DFT results

Calculations on VPd$_3$ in P6$_3$/mmc, hexagonal ((0001)-plane biaxial strain: +1.5%) with MEAM (force field) yield a strain energy E$_s$ of 6.693 meV per atom and a mean in-plane normal stress in the tension-positive convention of 4.707 GPa.

Calculations on ordered MgGe$_{0.5}$Si$_{0.5}$O$_3$ in Cc, monoclinic (ε_[001] = +2.4%, uniaxial) with r²SCAN yield an atomic volume of 10.7 Å3/atom.

Calculations on In4Hf2WO12 in P1 with SCAN yield an electronic DOS in a window of about ±0.4 eV centered on the Fermi energy of 0.246 states/eV per atom.

Calculations on FeCoNi$_4$ in Pmmm, orthorhombic with MACE-MPA-0 (machine-learned potential) yield an atomic volume of 11.1 Å3/atom.

Calculations on Mn$_2$FeGa in P4/mmm, tetragonal with GGA-PBEsol yield a calculated density of 8.430 g/cm³, an average nearest-neighbour interatomic distance of 2.485 Å, a cell length a of 3.815 Å, a lattice constant c of 3.187 Å and an average distance from the Ga site to its 12 nearest neighbors of 2.556 Å.

Calculations on InAl$_5$N$_6$ in P3m1, trigonal ((0001)-plane biaxial strain: -2%) with HSE06@PBE yield a calculated band-gap energy of 2.43 eV.

Calculations on PbHfO3 in Ima2 (+4.5% shear strain between [001] and [010]) with PBE0 yield a calculated band-gap energy of 3.83 eV. In experiments on unstrained PbHfO3 (perovskite, Pbam), the band gap is 3.4 eV (optical measurement).

With DFT-LDA, we obtain for C$_5$H$_{12}$Cl$_2$N$_4$OZn in P-1, triclinic (pressure: 1.5 GPa) a calculated band-gap energy of 4.04 eV.

With HSE, we obtain for CsVN$_2$ in Fd-3m, cubic (ε_[110] = -0.5%, uniaxial) a calculated direct gap E$_g$,dir of 1.270 eV, a strain energy E$_s$ of 0.210 meV per atom and a uniaxial stress (tension positive) of -0.722 GPa.

Calculations on CsLiGeF$_6$ in P312, trigonal with GGA-PBEsol yield a cell length a of 5.202 Å, a lattice constant c of 6.410 Å, a calculated density of 3.610 g/cm³ and an average nearest-neighbour interatomic distance of 1.970 Å.

With HSE, we obtain for Tl$_2$SeCl$_4$Br$_2$ in I4/mmm, tetragonal ((001)-plane biaxial strain: +1.5%) an electron effective mass of 0.53 m0.

With r²SCAN, we obtain for IrPb$_2$ in Fm-3m, cubic a calculated density of 13.80 g/cm³, an average nearest-neighbour interatomic distance of 2.873 Å, a cell length a of 6.634 Å and an average distance from the Pb site to its 4 nearest neighbors of 2.873 Å.

With PBEsol+D3(BJ), we obtain for C4H10F4GeS2 in P21/c (remark: doubtful) an electron effective mass of 3.53 m0.

With HSE, we obtain for TiCrB$_4$ in P6/mmm, hexagonal an electronic DOS in a window of about ±0.4 eV centered on the Fermi energy of 0.251 states/eV per atom.

Calculations on LuAuO$_2$ in R-3m, rhombohedral with GGA-PBEsol yield a frequency of the lowest Γ-point optical mode (negative values denote imaginary frequencies) of 79.44 1/cm, a mean clamped-ion dielectric constant of 6.058, a n$_{avg}$ (long-wavelength limit, mean over directions) of 2.461 and a linear birefringence (e-ray index minus o-ray index) of -0.188.

With r²SCAN, we obtain for Si$_7$C in Pm, monoclinic (pressure: 7.5 GPa) a calculated band-gap energy of 0.00 eV.

Calculations on MnAlB in C2/m, monoclinic with PET-OMat-S (machine-learned potential) yield a bulk modulus K of 155 GPa.

With MS-PBEl, we obtain for Ir$_2$Cu$_4$Al$_9$ in P-3m1, trigonal (remark: doubtful: it includes the strain energy of another functional's geometry) an enthalpy of formation of -0.48 eV atom⁻¹.

With optPBE-vdW, we obtain for Pt3Cu4Sn in C2/m an electronic DOS in a window of about ±0.2 eV centered on the Fermi energy of 0.323 states/eV per atom.

With MACE-MPA-0 (machine-learned potential), we obtain for Sn$_6$C$_5$Si$_5$ in P3m1, trigonal a bulk modulus K of 95 GPa.

Calculations on Sr$_2$Au$_2$Bi in P4/mbm, tetragonal with r²SCAN yield an enthalpy of formation of -0.82 eV atom⁻¹.

Calculations on C$_{20}$H$_{16}$Br$_4$FeS$_8$Se$_8$ in P-1, triclinic (ε_[010] = -1%, uniaxial) with SOGGA yield an electronic DOS in a window of about ±0.4 eV centered on the Fermi energy of 0.127 states/eV per atom, a spin polarization near E$_F$ of -43.91 % and a maximum local spin moment of 3.609 μB.

Calculations on ZrSi$_2$GeO$_8$ in Cm, monoclinic with r²SCAN yield a calculated density of 4.614 g/cm³, an average nearest-neighbour interatomic distance of 1.803 Å, a cell length a of 9.713 Å, a b lattice parameter of 3.689 Å, a lattice constant c of 7.437 Å and an angle between the a and c axes of the conventional cell of 110.0 degrees.

With r²SCAN, we obtain for TaV$_2$Si$_6$ in C222, orthorhombic (pressure: 2.5 GPa) an atomic volume of 13.1 Å3/atom.